DFT results

* AuCuInGaSe4 (I-4): r²SCAN mean atomic volume 25 Å³ per atom
* IrCu (P4/nmm): LDA mean atomic volume 12 Å³ per atom
* delta-Pd2Al3 (P-3m1): LDA mean atomic volume 15 Å³ per atom
* YPdP (P63/mmc), +3% isotropic strain within the (0001) plane: r²SCAN mean atomic volume 19 Å³ per atom
* tetragonal barium tungsten oxide: GGA-PBEsol mean atomic volume 16 Å³ per atom
* Sr2Bi2O2Te3 (C2/m): MS0 mean atomic volume 29 Å³ per atom
* Sr5CaSn2O2 (I4/mmm): LDA mean atomic volume 25 Å³ per atom
* Sn2CGe (P63mc): GGA-PBEsol mean atomic volume 22 Å³ per atom
* GeGa2O4 (Ama2), +1% isotropic strain within the (010) plane: MACE-MPA-0 (machine-learned potential) mean atomic volume 16 Å³ per atom
* GaSc3N4 (R-3m): GGA-PBEsol mean atomic volume 11 Å³ per atom
* ferroelectric orthorhombic zirconium oxide: PET-OMat-S (machine-learned potential) mean atomic volume 12 Å³ per atom [observed: volume 11.28 Å³/atom (diffraction)]
* HfTiC (Fmmm): PET-OMat-S (machine-learned potential) mean atomic volume 13 Å³ per atom
* LaTaN2Te (P4mm): SCAN+rVV10 mean atomic volume 21 Å³ per atom
* BeZnSe2 (R3m), +2% uniaxial strain along [0001]: MACE-MPA-0 (machine-learned potential) mean atomic volume 21 Å³ per atom
* Sr2PdPtH8 (C2/m): r²SCAN mean atomic volume 12 Å³ per atom
* AgAlTe2 (I-42d): r²SCAN mean atomic volume 31 Å³ per atom [observed: volume 29.31 Å³/atom (diffraction)]
* SrCa3Rh (Pm-3m): PET-OMAD-S (machine-learned potential) mean atomic volume 35 Å³ per atom
* Sc4Au6LiCu (I4mm): GGA-PBEsol mean atomic volume 17 Å³ per atom
* Ge2Si (I41/amd), +2% isotropic strain within the (110) plane: MS2 mean atomic volume 22 Å³ per atom
* Zr2SSeTe2 (Imm2): LDA mean atomic volume 27 Å³ per atom
* Ba2Ca2AgAu3Bi4 (Cm): PET-OMat-S (machine-learned potential) mean atomic volume 30 Å³ per atom
* Cu7Ag (Fm-3m): GGA-PBEsol mean atomic volume 12 Å³ per atom
* Ta3GeAs5 (C2): PET-OMat-S (machine-learned potential) mean atomic volume 17 Å³ per atom
* Sn2S (P63/mmc): HSE12 mean atomic volume 24 Å³ per atom
* InGa2BSb4 (Pm), +3% isotropic strain within the (001) plane: r²SCAN mean atomic volume 29 Å³ per atom
* ThOHI (R-3m): HSE06+D3(BJ) mean atomic volume 19 Å³ per atom
* WMo8 (I4/mmm), +3.6% isotropic strain within the (100) plane: GGA-PBEsol mean atomic volume 16 Å³ per atom
* Ca4AgAs (P2/m): rVV10 mean atomic volume 34 Å³ per atom
* CaGeSe2 (Pm): MACE-MPA-0 (machine-learned potential) mean atomic volume 26 Å³ per atom
* CoSn2 (cobalt distannide) (Fm-3m): HSE06 mean atomic volume 19 Å³ per atom [observed: CoSn2 (I4/mcm): volume 18.42 Å³/atom (diffraction)]
* 1T-titanium(IV) selenide: LDA mean atomic volume 20 Å³ per atom [observed: volume 21.80 Å³/atom (diffraction)]
* Li5PS (P4/mmm): rSCAN mean atomic volume 14 Å³ per atom